Simulation summary

TPSS gives ordered Hf0.5Zr0.5N [P-6m2, hexagonal] a density of states within about 0.2 eV of the Fermi level of 0.268 states/eV per atom.
DFT-PBE predicts that ordered NiGe0.5Si0.5 [Pmc2_1, orthorhombic] (uniaxially strained by +2% along [001]) has a density of states within about 0.2 eV of the Fermi level of 0.312 states/eV per atom and a uniaxial stress, positive in tension of 3.275 GPa.
r²SCAN+D4 predicts that In2TeP [Imma] has a density of states within about 0.2 eV of the Fermi level of 0.195 states/eV per atom.
RPBE predicts that Mn3Ge [Pm-3n] (+2% uniaxial strain along [001]) has a density of states within about 0.2 eV of the Fermi level of 1.387 states/eV per atom, a spin polarisation near the Fermi level of 42.01 % and a largest spin moment on one atom of 1.173 μB. Experimentally, Mn3Ge (P63/mmc) has an ordered moment of 2.5 μB (for Mn, roughly, at 100 K, by neutron diffraction, on a powder).
DFT (LDA) gives copper(II) selenide [F-43m, cubic] a density of states within about 0.2 eV of the Fermi level of 0.754 states/eV per atom, a mean Fermi velocity of 5.615 10⁵ m/s, a shear modulus (Hill average) of 11.53 GPa, a Young's modulus (Hill average) of 33.12 GPa, an elastic constant C11 of 94.55 GPa and an elastic constant C12 of 83.04 GPa.
DFT (LDA) predicts that GeV3C3Sn [P3m1, trigonal] has a density of states within about 0.2 eV of the Fermi level of 0.705 states/eV per atom.
DFT-PBE predicts that bcc Fe [Im-3m] (at 2 GPa) has a density of states within about 0.2 eV of the Fermi level of 0.946 states/eV per atom, a mean Fermi velocity of 3.947 10⁵ m/s, a spin polarisation near the Fermi level of 46.43 %, a largest spin moment on one atom of 2.265 μB, a Drude plasma energy (mean over directions) of 6.646 eV and a resistivity times mean free path, ρλ (mean over directions) of 5.503 10⁻¹⁶ Ω m². In the lab, Fe (Im-3m) at ambient pressure shows a plasma energy of 4.1 eV. In the lab, Fe (α, Im-3m) at ambient pressure shows an ordered moment of 2.175 μB (for Fe, 300 K, spin moment).
RPBE gives Li3Ge [Fm-3m] (on the lattice of In3Ge) (remark: doubtful) a density of states within about 0.2 eV of the Fermi level of 0.569 states/eV per atom.